Computed values

r²SCAN+rVV10 predicts that In2O in P63mc has an E_f of -0.8 eV/atom. DSH predicts that RbLi5H4At2 in C222 has a calculated energy band gap of 4.9 eV. AM05 predicts that MgLaSn in I4/mmm has a calculated energy band gap of 0.0 eV. HSE06 hybrid DFT gives BeZnSeTe in Pmm2 (uniaxial strain ∥ [001]: +1.5%) a calculated energy band gap of 2.3 eV. PET-OMat-S (machine-learned potential) predicts that MgYScPt2 in I-4m2 has an E_f of -1.0 eV/atom. r2SCAN meta-GGA gives BaThF6 in Fm-3m a mass per unit volume of 3.547 g/cm3, a ⟨dNN⟩ of 2.283 Å, an a-axis lattice constant of 9.673 Å and an average nearest-neighbor distance at the 6-coordinate Ba site of 2.598 Å. When BaThF6 (phase not stated) is measured, the density is 6.7 g/cm³. DFT (PBEsol) predicts that LaCoSi3 in Fmm2 (remark: doubtful: it relaxed to a cell whose proportions differ from the given one's by over 8%) has a mean density of states in a window of roughly ±0.4 eV centred on EF of 0.363 states/eV per atom and a max. Γ phonon freq. (computed cell) of 380.9 cm⁻¹. MACE-MPA-0 (machine-learned potential) predicts that AlSn3Cu2 in Fmm2 has a lowest zone-center optical phonon frequency (negative if imaginary) of 50.95 cm⁻¹. DFT (PBEsol) gives TaV4W in F-43m a lowest zone-center optical phonon frequency (negative if imaginary) of 159.9 cm⁻¹, a λe-ph of 0.136 and an electron mean free path at room temperature of 18.13 nm. DFT (PBEsol) gives TiW2Nb3C3 in R3 a mean density of states in a window of roughly ±0.2 eV centred on EF of 0.420 states/eV per atom, a GH of 130.6 GPa, an E_VRH of 334.7 GPa, an elastic constant C11 of 468.8 GPa, an elastic constant C12 of 140.3 GPa and an elastic constant C13 of 151.3 GPa. RPA@r²SCAN predicts that CaYAsS in R3m has an E_f of -2.0 eV/atom. TM predicts that Sc4NS3 in Cmmm has a mean density of states in a window of roughly ±0.2 eV centred on EF of 0.365 states/eV per atom. r²SCAN+D3(BJ) predicts that InTe in R3m (-1.5% biaxial strain in the (0001) plane) has a calculated Eg^dir of 1.067 eV. In experiments on unstrained InTe (tetragonal TlSe-type, I4/mcm), the band gap is 0.4 eV (77 K, scanning tunnelling spectroscopy). GW (G0W0@LDA) gives GeSi2 in P-3m1 (+1.5% biaxial strain in the (0001) plane) a calculated Eg^dir of 1.182 eV. MS-PBEl predicts that HfTiMnIr in P4mm has an E_f of -0.7 eV/atom. GW (G0W0@r²SCAN) gives HgZn4Se2Te3 in R3m (+2.4% uniaxial strain along [11-20]) a calculated energy band gap of 0.6 eV. DFT (PBEsol) predicts that K2LuAlO4 in P2/m has an average volume per atom of 13 Å³ per atom. LAK predicts that Ta3CN2 in Amm2 has a mean density of states in a window of roughly ±0.2 eV centred on EF of 0.205 states/eV per atom. PET-OMat-S (machine-learned potential) gives Fe5Ni3 in R32 an elastic constant C44 of 75.49 GPa, a ν (Hill average) of 0.390, a polycrystalline longitudinal sound velocity of 5.321 km s⁻¹, a transverse sound velocity vt of the polycrystalline aggregate of 2.260 km s⁻¹ and a Debye temperature from elastic wave velocities of 336.2 K. rev-vdW-DF2 predicts that AuAlS2 in P42/m has an E_f of -0.7 eV/atom. r²SCAN+D3(BJ) predicts that ZrSn2S3Se3 in P3m1 (+0.5% biaxial strain in the (0001) plane) has an a-axis lattice constant of 3.763 Å, a unit-cell parameter c of 18.14 Å, a mass per unit volume of 4.938 g/cm3, a ⟨dNN⟩ of 2.636 Å, a smallest first-neighbour distance of selenium of 2.689 Å and a maximum distance from Se to its first-shell neighbors of 2.694 Å. DFT-LDA predicts that Rb4SeTe in R-3m (-3.6% biaxial strain in the (11-20) plane) has an average volume per atom of 42 Å³ per atom. MS0 predicts that Hf4RhAg in P4/mmm has a mean density of states in a window of roughly ±0.2 eV centred on EF of 0.522 states/eV per atom. PBEsol+DMFT gives VWMoRu in F-43m a max. long-lived d moment (PM state) of 0.272 Bohr magnetons, an instantaneous d-shell moment (maximum over sites) of 1.871 Bohr magnetons and a quasiparticle mass enhancement of 1.194. SCAN gives ordered Sn0.6Si0.4 in Imm2 an average volume per atom of 29 Å³ per atom. SevenNet-0 (machine-learned potential) gives Mg2SbAs3 in C2 a bulk elastic modulus of 32 GPa. r2SCAN meta-GGA gives Al2NP in Pmn21 (under biaxial strain of +2% in the (001) plane, other dimensions fixed) a ⟨dNN⟩ of 2.040 Å, a smallest first-neighbour distance of nitrogen of 1.938 Å and a maximum distance from N to its first-shell neighbors of 2.058 Å. HSE06 hybrid DFT predicts that PtRuAl2 in Fm-3m has a mean density of states in a window of roughly ±0.2 eV centred on EF of 0.192 states/eV per atom and an average Fermi velocity of 5.842 10⁵ m/s. r²SCAN-L gives LaGaSi in P-6m2 an average volume per atom of 22 Å³ per atom. HSE06 hybrid DFT predicts that NaGeO6I in P312 (-3% (0001) biaxial strain) has a calculated energy band gap of 5.3 eV. r²SCAN+D4 gives Fr2Cs3HBr4 in Cm (remark: doubtful) a hole conductivity effective mass (directional harmonic mean) of 2.787 m0. r2SCAN meta-GGA predicts that CsGaSe2 in C2/c has an average volume per atom of 35 Å³ per atom.